First-principles data

molybdenum phosphide(11-20) (P-6m2), 8.0 Å film by RPBE (remark: doubtful: it includes the strain energy of another functional's geometry) -> surface energy 2.23 J/m²
hafnium silicate(110) (I4<sub>1</sub>/amd), 9.4 Å film by HSE06@PBE -> calculated band gap 6.20 eV; vs experiment: bulk HfSiO4 (amorphous): band gap 6.0 eV
RuCuAl<sub>4</sub> (R-3m) by MS2 (remark: doubtful: the average over energy may be far from the value at the Fermi level itself, and can even change the other way) -> density of states within about 0.4 eV of the Fermi level 0.372 states/eV per atom
Al<sub>3</sub>GaP<sub>2</sub>N<sub>2</sub> (Cmc2<sub>1</sub>) by revPBE+D3(BJ) (remark: doubtful: it includes the strain energy of another functional's geometry) -> energy of mixing from Al3GaN4 and Al3GaP4 in the P63mc structure 155.4 meV/atom
Pd<sub>3</sub>Li(111) (Pm-3m), 6.7 Å film by PBE -> mean distance to the nearest neighbour 2.719 Å, distance between the film's outermost nuclei 4.553 Å, shortest distance between two atoms 2.710 Å
hexagonal zinc telluride (P6<sub>3</sub>mc) by PBE -> formation energy -0.46 eV per atom; vs experiment: ZnTe (F-43m): formation enthalpy -28.1 kcal/mol (298 K)
LaCu<sub>2</sub>Ge<sub>2</sub> (I4/mmm) by r2SCAN -> density of states within about 0.2 eV of the Fermi level 0.266 states/eV per atom
MgSn<sub>2</sub>Zn<sub>3</sub>S<sub>3</sub>Se<sub>3</sub> (P31m) by PET-OMat-S (machine-learned potential) (remark: doubtful: the cell and its end members may not have kept one structure) -> energy of mixing from MgZnSSe and SnZnSSe in the P3m1 structure 57.50 meV/atom
InAlAsSb(11-20) (R3m), 4.3 Å film by MACE-MPA-0 (machine-learned potential) -> surface energy 0.34 J/m²
HfSn<sub>3</sub>O<sub>8</sub> (Pmmm) by HSE06@PBE -> calculated widest gap near the Fermi level 3.432 eV, calculated gap between filled and empty levels 3.432 eV
cadmium indium sulfide (I4<sub>1</sub>/amd), Se-on-S substitution, 1 in 16 by PBE -> calculated widest gap near the Fermi level 0.861 eV, calculated gap between filled and empty levels 0.861 eV; vs experiment: undoped CdIn2S4 (Fd-3m): band gap 2.2 eV (single crystal, 0 K, electrical measurements)
Ru (Fm-3m), neutral N interstitial, 27-atom cell by PBE -> largest shift of a host atom 0.103 Å
Pt<sub>3</sub>Pd<sub>2</sub> (C2/m) by PET-OMAD-S (machine-learned potential) -> lowest optical phonon at the zone centre (negative if imaginary) 95.11 cm⁻¹
Hf<sub>4</sub>Al<sub>2</sub>CN (P-3m1), neutral Al vacancy, 32-atom cell by PBE -> density of states within about 0.4 eV of the Fermi level 0.429 states/eV per atom
Sc<sub>4</sub>GaAl<sub>3</sub>N<sub>8</sub> (Pm), neutral Al vacancy (site 1 of 3), 32-atom cell, from the pure elements by r2SCAN (remark: doubtful: it includes the strain energy of another functional's geometry) -> formation energy 7.61 eV
Al<sub>3</sub>PN<sub>2</sub> (Cmc2<sub>1</sub>) by PBE0@PBE -> calculated band gap 4.13 eV
rocksalt potassium fluoride by PBEsol -> volume 18.7 Å³ per atom; vs experiment: volume 19.11 Å³/atom (diffraction)
NaSn<sub>2</sub>As<sub>2</sub>(11-20) (R-3m), 4.1 Å film by PBE -> density of states within about 0.2 eV of the Fermi level 0.473 states/eV per atom
MgZn3O4 (P3m1), (11-20) surface, 4.9 Å film by PBEsol+D3(BJ) (remark: doubtful: it includes the strain energy of another functional's geometry) -> surface energy 1.60 J/m²
Al<sub>4</sub>TeSe<sub>2</sub>S (P3m1) by PBE+D3(BJ) -> lattice constant a 3.771 Å, lattice constant c 16.32 Å
Al4As3P (P-43m) by PBE -> mean electronic relative permittivity 9.161
wulfenite (lead molybdate) (I4<sub>1</sub>/a), (001) face, 12.3 Å film by r2SCAN+rVV10 -> ionization energy 7.20 eV
scandium tantalate (Pnc2), Hf-on-Sc substitution, 1 in 4 by PBEsol -> lattice constant a 5.146 Å, lattice constant b 4.737 Å, lattice constant c 5.707 Å, mean distance from the doped site to its 6 nearest neighbours 2.083 Å, change in volume per atom 0.425 %
Sc<sub>2</sub>MgZnAl<sub>2</sub>O<sub>8</sub> (Imm2) by PBEsol (remark: doubtful: it includes the strain energy of another functional's geometry) -> formation energy -2.96 eV per atom
Ta<sub>3</sub>CN<sub>2</sub> (R32), Mo-on-Ta substitution, 1 in 12 by r2SCAN -> substitution energy 0.54 eV
Cd2HgZnS4 (P3m1) by PBEsol -> lattice constant a 4.040 Å, lattice constant c 13.32 Å
GeSiN<sub>2</sub>O(010) (Cc), 8.5 Å film by HSE06@PBE -> ionization energy 7.48 eV
MoPt, (001) slab, about 10 Å thick ({10-10} on the underlying hexagonal axes), with Ge for the outermost Pt by LDA -> density of states within about 0.2 eV of the Fermi level 0.698 states/eV per atom
fluorite-type nickel disilicide, In-on-Si substitution, 1 in 16 by r2SCAN -> lattice constant a 5.434 Å, mean distance from the doped site to its 4 nearest neighbours 2.462 Å, change in volume per atom 2.637 %
MnFe2Co (P4mm) by r2SCAN -> density of states within about 0.2 eV of the Fermi level 0.887 states/eV per atom, mean Fermi velocity 2.790 10⁵ m/s, spin polarisation near the Fermi level -22.44 %, largest spin moment on one atom 3.072 μB
Mg<sub>2</sub>STe(010) (Cm), 6.5 Å film by PW91 -> electron affinity 3.30 eV
K2NaNb3O9 (P3m1) by AM05 -> electron effective mass 0.83 electron masses